DFT results

phonons alone in r2SCAN, at 300 K predicts that cubic AlCu7 (Fm-3m) has an electron MFP at room temperature (r²SCAN, incl. SOC correction if any) of 24.3 nm and a resistivity due to phonon scattering at room temperature, calculated with the r2SCAN functional and any correction for spin-orbit interaction of 3.53 μΩ cm. the Boltzmann equation for a metal (on r2SCAN's electron-phonon coupling, with PBEsol's spin-orbit correction) predicts that Sc3BiSb2 (Cmcm) has an electron MFP at room temperature (r²SCAN, incl. SOC correction if any) of 21.9 nm, a ρph(300 K) of 28.34 μΩ cm, a r2SCAN resistivity of a square wire of width 8 nm at room temperature, including any spin-orbit correction of 69.2 μΩ cm, an electron Drude lifetime τD at room temperature from r2SCAN, with spin–orbit correction if any of 44.3 fs, a ratio of worst-direction to best-direction resistivity in r2SCAN, after any SOC correction of 1.83 and a phonon-limited resistivity at room temperature along the most conductive direction (r2SCAN, with any spin-orbit correction) of 23.92 μΩ cm. phonons alone in r2SCAN, at 300 K predicts that tetragonal BRu (I4_1md) has an electron MFP at room temperature (r²SCAN, incl. SOC correction if any) of 4.1 nm and a resistivity due to phonon scattering at room temperature, calculated with the r2SCAN functional and any correction for spin-orbit interaction of 28.32 μΩ cm. phonons alone in r2SCAN, at 300 K predicts that Y4Ga2N (I4/mmm) has an electron MFP at room temperature (r²SCAN, incl. SOC correction if any) of 4.8 nm and a resistivity due to phonon scattering at room temperature, calculated with the r2SCAN functional and any correction for spin-orbit interaction of 77.48 μΩ cm. the Boltzmann equation for a metal (on r2SCAN's electron-phonon coupling, with PBEsol's spin-orbit correction) predicts that orthorhombic Hf3NSi (Cmcm) has an electron MFP at room temperature (r²SCAN, incl. SOC correction if any) of 6.5 nm, a resistivity due to phonon scattering at room temperature, calculated with the r2SCAN functional and any correction for spin-orbit interaction of 31.58 μΩ cm, a r2SCAN resistivity of a square wire of width 8 nm at room temperature, including any spin-orbit correction of 25.5 μΩ cm, an electron Drude lifetime τD at room temperature from r2SCAN, with spin–orbit correction if any of 13.4 fs, an electrical resistivity anisotropy ratio (max/min) of 3.68 and a ρel-ph (T = 300 K, lowest-resistivity direction) of 17.74 μΩ cm. the Boltzmann equation for a metal (on r2SCAN's electron-phonon coupling, with PBEsol's spin-orbit correction) gives orthorhombic ordered W0.5Mo0.5 (Cmmm) an electron MFP at room temperature (r²SCAN, incl. SOC correction if any) of 15.6 nm, a resistivity due to phonon scattering at room temperature, calculated with the r2SCAN functional and any correction for spin-orbit interaction of 5.70 μΩ cm, a r2SCAN resistivity of a square wire of width 8 nm at room temperature, including any spin-orbit correction of 15.3 μΩ cm, an electron Drude lifetime τD at room temperature from r2SCAN, with spin–orbit correction if any of 14.9 fs, an electrical resistivity anisotropy ratio (max/min) of 1.01 and a ρel-ph (T = 300 K, lowest-resistivity direction) of 5.68 μΩ cm. the Boltzmann equation for a metal (on r2SCAN's electron-phonon coupling, with PBEsol's spin-orbit correction) predicts that trigonal Bi4CsHf3Sb (P3m1) has an electron MFP at room temperature (r²SCAN, incl. SOC correction if any) of 3.4 nm, a resistivity due to phonon scattering at room temperature, calculated with the r2SCAN functional and any correction for spin-orbit interaction of 71.52 μΩ cm, a r2SCAN resistivity of a square wire of width 8 nm at room temperature, including any spin-orbit correction of 57.5 μΩ cm, an electron Drude lifetime τD at room temperature from r2SCAN, with spin–orbit correction if any of 6.0 fs, an electrical resistivity anisotropy ratio (max/min) of 51.25 and a ρel-ph (T = 300 K, lowest-resistivity direction) of 48.14 μΩ cm. the Boltzmann equation for a metal (on r2SCAN's electron-phonon coupling, with PBEsol's spin-orbit correction) gives rhombohedral K2Mo2O12ReW (R-3m) an electron MFP at room temperature (r²SCAN, incl. SOC correction if any) of 9.7 nm, a ρph(300 K) of 21.21 μΩ cm, a r2SCAN resistivity of a square wire of width 8 nm at room temperature, including any spin-orbit correction of 40.6 μΩ cm, an electron Drude lifetime τD at room temperature from r2SCAN, with spin–orbit correction if any of 14.1 fs, a ratio of worst-direction to best-direction resistivity in r2SCAN, after any SOC correction of 1.35 and a phonon-limited resistivity at room temperature along the most conductive direction (r2SCAN, with any spin-orbit correction) of 19.36 μΩ cm. the Boltzmann equation for a metal (on r2SCAN's electron-phonon coupling, with PBEsol's spin-orbit correction) gives hexagonal S3SbSc4 (P6_3/mmc) an electron MFP at room temperature (r²SCAN, incl. SOC correction if any) of 2.7 nm, a resistivity due to phonon scattering at room temperature, calculated with the r2SCAN functional and any correction for spin-orbit interaction of 64.92 μΩ cm, a r2SCAN resistivity of a square wire of width 8 nm at room temperature, including any spin-orbit correction of 56.5 μΩ cm, an electron Drude lifetime τD at room temperature from r2SCAN, with spin–orbit correction if any of 6.4 fs, an electrical resistivity anisotropy ratio (max/min) of 6.49 and a ρel-ph (T = 300 K, lowest-resistivity direction) of 46.62 μΩ cm. phonons alone in r2SCAN, at 300 K gives orthorhombic B6MgSc2 (Cmmm) an electron MFP at room temperature (r²SCAN, incl. SOC correction if any) of 19.2 nm and a ρph(300 K) of 9.57 μΩ cm. phonons alone in r2SCAN, at 300 K predicts that hexagonal Al3Rh (P6_3/mmc) has an electron MFP at room temperature (r²SCAN, incl. SOC correction if any) of 21.8 nm and a ρph(300 K) of 15.14 μΩ cm. phonons alone in r2SCAN, at 300 K gives Y3NiRh2 (Pnma) an electron MFP at room temperature (r²SCAN, incl. SOC correction if any) of 6.2 nm and a ρph(300 K) of 45.31 μΩ cm. phonons alone in r2SCAN, at 300 K gives Na2Ca2N (R-3m) an electron MFP at room temperature (r²SCAN, incl. SOC correction if any) of 32.9 nm and a resistivity due to phonon scattering at room temperature, calculated with the r2SCAN functional and any correction for spin-orbit interaction of 6.49 μΩ cm. the Boltzmann equation for a metal (on r2SCAN's electron-phonon coupling, with PBEsol's spin-orbit correction) predicts that orthorhombic Ag3Sn has an electron MFP at room temperature (r²SCAN, incl. SOC correction if any) of 13.1 nm, a resistivity due to phonon scattering at room temperature, calculated with the r2SCAN functional and any correction for spin-orbit interaction of 10.01 μΩ cm, a r2SCAN resistivity of a square wire of width 8 nm at room temperature, including any spin-orbit correction of 19.7 μΩ cm, a Drude transport lifetime τtr at room temperature of 11.5 fs, a ratio of worst-direction to best-direction resistivity in r2SCAN, after any SOC correction of 1.43 and a phonon-limited resistivity at room temperature along the most conductive direction (r2SCAN, with any spin-orbit correction) of 8.30 μΩ cm. the Boltzmann equation for a metal (on r2SCAN's electron-phonon coupling, with PBEsol's spin-orbit correction) predicts that tetragonal ordered Hf0.5Ti0.5N (P4/mmm) has an electron MFP at room temperature (r²SCAN, incl. SOC correction if any) of 3.0 nm, a ρph(300 K) of 23.46 μΩ cm, a r2SCAN resistivity of a square wire of width 8 nm at room temperature, including any spin-orbit correction of 25.1 μΩ cm, an electron Drude lifetime τD at room temperature from r2SCAN, with spin–orbit correction if any of 3.4 fs, a ratio of worst-direction to best-direction resistivity in r2SCAN, after any SOC correction of 1.24 and a phonon-limited resistivity at room temperature along the most conductive direction (r2SCAN, with any spin-orbit correction) of 20.45 μΩ cm. the Boltzmann equation for a metal (on r2SCAN's electron-phonon coupling, with PBEsol's spin-orbit correction) predicts that cubic O3Re has an electron MFP at room temperature (r²SCAN, incl. SOC correction if any) of 21.9 nm, a ρph(300 K) of 6.43 μΩ cm, a r2SCAN resistivity of a square wire of width 8 nm at room temperature, including any spin-orbit correction of 14.3 μΩ cm, an electron Drude lifetime τD at room temperature from r2SCAN, with spin–orbit correction if any of 23.5 fs, a ratio of worst-direction to best-direction resistivity in r2SCAN, after any SOC correction of 1.00 and a phonon-limited resistivity at room temperature along the most conductive direction (r2SCAN, with any spin-orbit correction) of 6.43 μΩ cm. When it is measured, the resistivity is 6.95 μΩ cm (300 K). the Boltzmann equation for a metal (on r2SCAN's electron-phonon coupling, with PBEsol's spin-orbit correction) predicts that MgNi2-type TaZn2 has an electron MFP at room temperature (r²SCAN, incl. SOC correction if any) of 9.7 nm, a resistivity due to phonon scattering at room temperature, calculated with the r2SCAN functional and any correction for spin-orbit interaction of 31.50 μΩ cm, a r2SCAN resistivity of a square wire of width 8 nm at room temperature, including any spin-orbit correction of 60.6 μΩ cm, a Drude transport lifetime τtr at room temperature of 20.7 fs, a ratio of worst-direction to best-direction resistivity in r2SCAN, after any SOC correction of 1.09 and a phonon-limited resistivity at room temperature along the most conductive direction (r2SCAN, with any spin-orbit correction) of 29.73 μΩ cm. phonons alone in r2SCAN, at 300 K predicts that rhombohedral Ca2LaN2 (R-3m) has an electron MFP at room temperature (r²SCAN, incl. SOC correction if any) of 31.3 nm and a resistivity due to phonon scattering at room temperature, calculated with the r2SCAN functional and any correction for spin-orbit interaction of 16.10 μΩ cm. phonons alone in r2SCAN, at 300 K gives orthorhombic NbSi (Cmcm) an electron MFP at room temperature (r²SCAN, incl. SOC correction if any) of 4.1 nm and a resistivity due to phonon scattering at room temperature, calculated with the r2SCAN functional and any correction for spin-orbit interaction of 31.45 μΩ cm. the Boltzmann equation for a metal (on r2SCAN's electron-phonon coupling, with PBEsol's spin-orbit correction) predicts that TaMoN (P4/nmm) has an electron MFP at room temperature (r²SCAN, incl. SOC correction if any) of 16.1 nm, a resistivity due to phonon scattering at room temperature, calculated with the r2SCAN functional and any correction for spin-orbit interaction of 12.50 μΩ cm, a r2SCAN resistivity of a square wire of width 8 nm at room temperature, including any spin-orbit correction of 24.9 μΩ cm, an electron Drude lifetime τD at room temperature from r2SCAN, with spin–orbit correction if any of 13.5 fs, a ratio of worst-direction to best-direction resistivity in r2SCAN, after any SOC correction of 7.72 and a phonon-limited resistivity at room temperature along the most conductive direction (r2SCAN, with any spin-orbit correction) of 8.87 μΩ cm. phonons alone in r2SCAN, at 300 K gives YAlC (Cmcm) an electron MFP at room temperature (r²SCAN, incl. SOC correction if any) of 20.3 nm and a resistivity due to phonon scattering at room temperature, calculated with the r2SCAN functional and any correction for spin-orbit interaction of 22.11 μΩ cm. phonons alone in r2SCAN, at 300 K predicts that tetragonal AlLi4Zn3 (P-4m2) has an electron MFP at room temperature (r²SCAN, incl. SOC correction if any) of 13.4 nm and a ρph(300 K) of 8.22 μΩ cm. phonons alone in r2SCAN, at 300 K predicts that tetragonal Cu3S4Si (I-42m) has an electron MFP at room temperature (r²SCAN, incl. SOC correction if any) of 3.9 nm and a resistivity due to phonon scattering at room temperature, calculated with the r2SCAN functional and any correction for spin-orbit interaction of 59.51 μΩ cm. phonons alone in r2SCAN, at 300 K gives orthorhombic AlCu6Zn2 (Cmmm) an electron MFP at room temperature (r²SCAN, incl. SOC correction if any) of 19.3 nm and a ρph(300 K) of 4.24 μΩ cm. phonons alone in r2SCAN, at 300 K gives MoP (P-6m2) an electron MFP at room temperature (r²SCAN, incl. SOC correction if any) of 10.7 nm and a resistivity due to phonon scattering at room temperature, calculated with the r2SCAN functional and any correction for spin-orbit interaction of 11.12 μΩ cm. phonons alone in r2SCAN, at 300 K gives trigonal GaGe3O4Sc4 (P3m1) an electron MFP at room temperature (r²SCAN, incl. SOC correction if any) of 9.0 nm and a resistivity due to phonon scattering at room temperature, calculated with the r2SCAN functional and any correction for spin-orbit interaction of 51.03 μΩ cm. phonons alone in r2SCAN, at 300 K gives trigonal AlGa2Ni3 (P-3m1) an electron MFP at room temperature (r²SCAN, incl. SOC correction if any) of 11.1 nm and a resistivity due to phonon scattering at room temperature, calculated with the r2SCAN functional and any correction for spin-orbit interaction of 8.83 μΩ cm. phonons alone in r2SCAN, at 300 K gives Ti2NbB6 (C2/m) an electron MFP at room temperature (r²SCAN, incl. SOC correction if any) of 19.2 nm and a resistivity due to phonon scattering at room temperature, calculated with the r2SCAN functional and any correction for spin-orbit interaction of 6.21 μΩ cm. the Boltzmann equation for a metal (on r2SCAN's electron-phonon coupling, with PBEsol's spin-orbit correction) gives Ti5CuBi3 (P63/mcm) an electron MFP at room temperature (r²SCAN, incl. SOC correction if any) of 4.2 nm, a resistivity due to phonon scattering at room temperature, calculated with the r2SCAN functional and any correction for spin-orbit interaction of 61.05 μΩ cm, a r2SCAN resistivity of a square wire of width 8 nm at room temperature, including any spin-orbit correction of 52.7 μΩ cm, a Drude transport lifetime τtr at room temperature of 12.8 fs, a ratio of worst-direction to best-direction resistivity in r2SCAN, after any SOC correction of 2.06 and a phonon-limited resistivity at room temperature along the most conductive direction (r2SCAN, with any spin-orbit correction) of 40.10 μΩ cm. phonons alone in r2SCAN, at 300 K gives Ba2C12HF (P-6m2) an electron MFP at room temperature (r²SCAN, incl. SOC correction if any) of 18.9 nm and a resistivity due to phonon scattering at room temperature, calculated with the r2SCAN functional and any correction for spin-orbit interaction of 10.09 μΩ cm. phonons alone in r2SCAN, at 300 K predicts that L12 Al3Ti has an electron MFP at room temperature (r²SCAN, incl. SOC correction if any) of 9.3 nm and a ρph(300 K) of 10.83 μΩ cm. Experiment gives Al3Ti (phase not stated) a resistivity of 16.5 μΩ cm (fused sample). the Boltzmann equation for a metal (on r2SCAN's electron-phonon coupling, with PBEsol's spin-orbit correction) gives Hf2AlC MAX phase (P63/mmc) an electron MFP at room temperature (r²SCAN, incl. SOC correction if any) of 11.0 nm, a resistivity due to phonon scattering at room temperature, calculated with the r2SCAN functional and any correction for spin-orbit interaction of 16.47 μΩ cm, a r2SCAN resistivity of a square wire of width 8 nm at room temperature, including any spin-orbit correction of 22.1 μΩ cm, an electron Drude lifetime τD at room temperature from r2SCAN, with spin–orbit correction if any of 16.7 fs, an electrical resistivity anisotropy ratio (max/min) of 4.37 and a ρel-ph (T = 300 K, lowest-resistivity direction) of 12.24 μΩ cm.